theta-alumina, (100) surface plane, d_slab = 22.9 Å by DFT-PBE => theoretical E_g^dir 4.550 eV [observed: bulk Al2O3 (R-3c): band gap = 8.8 eV]
trigonal In3Ag2 (P-3m1, No. 164), In_i^{0} defect, 30 atoms per supercell by DFT-PBE (remark: doubtful: the cells may differ in a second way, such as a distortion that only some of them made, so their differences needn't come from the stated change) => density of states within about 0.4 eV of the Fermi energy 0.334 states/eV per atom
cubic Li3NaCl4 (Pm-3m, No. 221) by DFT-PBEsol => transverse sound velocity v_t of the polycrystalline aggregate 3.090 km s⁻¹, elastic Debye temperature θ_D 389.8 K
hexagonal tungsten mononitride (P6_3mc, No. 186), (10-10) surface plane, d_slab = 5.0 Å by DFT-PBEsol (remark: doubtful) => density of states within about 0.4 eV of the Fermi energy 0.796 states/eV per atom
orthorhombic copper(I) sulfate (Fddd, No. 70), 2D form, 2L by vdW-DF2 => E_vac − E_VBM 5.80 eV
monoclinic Hf3CN2 (C2/m, No. 12), V_Hf^{0} defect (site 2 of 2), 30-atom cell, μ_i = μ_i(pure element) by SevenNet-l3i5 (machine-learned potential) => defect formation energy 3.46 eV
In2Au3Sb5 (R3m) by WC (remark: doubtful: it includes the strain energy of another functional's geometry) => enthalpy of formation 0.26 eV per atom
ZrNiSi2 (Pmn21), (100) surface, 3.9 Å film by DFT (LDA) => density of states within about 0.2 eV of the Fermi energy 0.445 states/eV per atom
hexagonal cadmium selenide by DFT (LDA) => unit-cell parameter a 4.260 angstrom, lattice parameter c 6.960 angstrom [observed: a = 4.3, c = 7.007 Å (wurtzite)]
Mg3ZnO4 (Cmmm), neutral Zn vacancy, under -1% of biaxial strain in the (001) plane ({110} on the underlying cubic axes), 32-atom cell, from the pure elements by SevenNet-l3i5 (machine-learned potential) => defect formation energy 4.42 eV
rhombohedral Ga6InAs2Sb5 (R3m, No. 160), As_Sb^{0} defect (site 2 of 5), 42 atoms per supercell by DFT-PBEsol => density of states within about 0.4 eV of the Fermi energy 0.051 states/eV per atom
MgGa2GeN4 (I-4), neutral Ge vacancy, 40-atom cell by DFT-PBE => theoretical widest band gap in the vicinity of the Fermi level 1.193 eV, theoretical E_gap (HOMO-LUMO) 0.282 eV
magnesium oxide, (001) surface plane, d_slab = 8.4 Å by PBE+D3 => surface formation energy 1.40 J/m2 [observed: surface energy = 1.15 J/m² (single crystal, (001) face, 298 K, in air, cleavage)]
La2BiO2 (I4/mmm), (101) surface, 11.6 Å film by DFT-r2SCAN => electron work function 1.49 eV
rhombohedral Ga3Ge2 (R-3m, No. 166), V_Ga^{0} defect (next to 6 Ga and 6 Ge), supercell of 35 atoms, under gallium-rich conditions by MACE-MPA-0 (machine-learned potential) => defect formation energy 0.10 eV
tetragonal LaSi2NbO8 (I-4m2, No. 119), (100) surface plane, d_slab = 3.5 Å by DFT-PBE => theoretical band gap E_g 1.27 eV
Ta2O5 (Cmmm), (010) surface, 13.1 Å film by LAK (remark: doubtful: it includes the strain energy of another functional's geometry) => surface formation energy 0.76 J/m2
titanium monosilicide, (010) thin film, around 8 angstroms thick, outermost titanium swapped out for tungsten by DFT-PBE => density of states within about 0.2 eV of the Fermi energy 0.679 states/eV per atom
cubic IrSrP (P2_13, No. 198), As_P defect, doped with 25% arsenic by DFT-PBEsol => unit-cell parameter a 6.360 angstrom, average distance from the dopant site to its 3 nearest neighbors 2.398 angstrom, relative change in mean atomic volume 2.439 %
NaCl-type gadolinium antimonide by DFT (LDA) => unit-cell parameter a 6.119 angstrom, crystallographic density D_x 8.087 g/cm³, average nearest-neighbour interatomic distance 3.060 angstrom, shortest interatomic distance d_min 3.060 angstrom [observed: a = 6.217 Å (NaCl type)]
tetragonal TiZrBa2O6 (P4/mmm, No. 123) by DFT-PBEsol => unit-cell parameter a 5.750 angstrom, lattice parameter c 4.102 angstrom, crystallographic density D_x 6.240 g/cm³, average nearest-neighbour interatomic distance 2.174 angstrom, mean interatomic distance between barium and its 12 nearest neighbouring atoms 2.884 angstrom
iron, (001) thin film, around 9 angstroms thick, outermost iron swapped out for cobalt by DFT-PBE => density of states within about 0.2 eV of the Fermi energy 1.297 states/eV per atom, spin polarisation of the electronic states near the Fermi level -63.17 %, largest on-site spin moment 2.522 Bohr magnetons
monoclinic ZrHfCo4Si4 (C2/m, No. 12), (010) surface plane, d_slab = 3.7 Å by DFT-PBE => average nearest-neighbour interatomic distance 2.318 angstrom, film thickness (nucleus to nucleus) 2.487 angstrom, shortest interatomic distance d_min 2.222 angstrom
orthorhombic PdPtSi2 (Pmn2_1, No. 31), (100) surface plane, d_slab = 5.3 Å by DFT-PBEsol => surface formation energy 1.66 J/m2